orthorhombic Zn3VNb2Ti6 in Cmmm, #65 by PBEsol -> calculated bandgap energy 0.0 eV
γ′-Co3Ta by HISS+SOC -> calculated bandgap energy 0.0 eV
GaAlAsSb in Pmm2 by PBEsol (remark: doubtful: the gap is so narrow that the bands may be crossed or inverted) -> calculated bandgap energy 0.1 eV
tetragonal Sr2OTe in P4/nmm, #129 by HSE06 -> calculated bandgap energy 2.8 eV
monoclinic PtNb2Ta2 in Cm, #8, +1.2% uniaxial strain parallel to [010] by HSE06 -> calculated bandgap energy 0.0 eV
rhombohedral Te2Se in R3m, #160, (0001)-plane biaxial strain: -3% by r²SCAN0 -> calculated bandgap energy 1.3 eV
rhombohedral InCdPSe in R3m, #160, same cell size and shape as CdInPS by HSE06 -> calculated bandgap energy 1.6 eV
delafossite AgInO2 in R-3m, -1.2% uniaxial strain along [1-100] by HSEsol -> calculated bandgap energy 1.6 eV [measured: unstrained AgInO2 (3-layer polytype, R-3m): band gap = 2.1 eV (powder, diffuse reflectance)]
monoclinic ordered Cs0.25Rb0.25K0.5Br in P2/m, #10, same cell size and shape as CsRbK2Cl4 by DSH -> calculated bandgap energy 7.8 eV
rhombohedral Ga3AlInCuO8 in R3m, #160 by HSE06 (remark: doubtful) -> calculated bandgap energy 1.0 eV
trigonal CdSrSbH in P3m1, #156 by DD-r²SCANH -> calculated bandgap energy 1.9 eV
tetragonal Cu4Ti3 in I4/mmm, #139 by HISS -> calculated bandgap energy 0.0 eV
YNi2GeP in I4mm by LAK -> calculated bandgap energy 0.0 eV
monoclinic Ti3TaCN in Cm, #8 by OFR2 -> calculated bandgap energy 0.0 eV
monoclinic WTaGe2Si2 in C2/m, #12 by vdW-DF3-opt2 -> calculated bandgap energy 0.0 eV
orthorhombic YBO3 (yttrium borate) in Pnma, #62 by LDA -> calculated bandgap energy 4.1 eV
tetragonal AlMo2 in I4/mcm, #140 by HSE06 -> calculated bandgap energy 0.0 eV
PdAu in C2/m by HSE06 -> calculated bandgap energy 0.0 eV
orthorhombic BrCl (bromine monochloride) in Cmcm, #63, (100)-plane biaxial strain: +1% by HSE06+D3 -> calculated bandgap energy 3.2 eV
ScNiC2 in Amm2 by TM -> calculated bandgap energy 0.0 eV
monoclinic Pb3Sn3S2Se4 in C2, #5, +1% biaxial strain parallel to (010), zero out-of-plane strain by TPSSh -> calculated bandgap energy 0.4 eV
tetragonal GaIn2PAs2 in I-4m2, #119 by r²SCAN -> calculated bandgap energy 0.5 eV
orthorhombic MgLiFrTeSe in C2221, #20 by DSH -> calculated bandgap energy 4.0 eV
Al5P3AsSb in R3m, on the lattice of Ga5P3AsSb by TM (remark: doubtful: the gap is so narrow that the bands may be crossed or inverted) -> calculated bandgap energy 0.1 eV
trigonal Sc2C (discandium carbide) in P-3m1, #164, (0001)-plane biaxial strain: -0.5% by r²SCAN+D3(BJ)-ATM -> calculated bandgap energy 0.0 eV
tetragonal Cd2Pd in I4/mcm, #140 by rSCAN -> calculated bandgap energy 0.0 eV
tetragonal Ga2HgSc3 in P4/mmm, #123 by r²SCAN -> calculated bandgap energy 0.0 eV
monoclinic VCu2LiS3Se in Cm, #8 by HSEsol -> calculated bandgap energy 1.9 eV
cubic Al7Zr in Fm-3m, #225 by PBEsol -> calculated bandgap energy 0.0 eV
As2STeSe in P2/m by r²SCAN+rVV10 -> calculated bandgap energy 0.5 eV
CaPdAuAg in I-4m2 by HSE12s -> calculated bandgap energy 0.0 eV
monoclinic ordered Al0.6Ga0.4Sb0.4As0.6 in Cm, #8, (001)-plane biaxial strain: +0.5% by HSE06 -> calculated bandgap energy 1.5 eV